{"formula": "Ga2O3", "sg": "R3m", "xc": "PBE", "volume [Å^3/atom]": 10.7, "expt.": "Ga2O3 (C2/m): volume 10.44 Å³/atom (273 K, diffraction)"}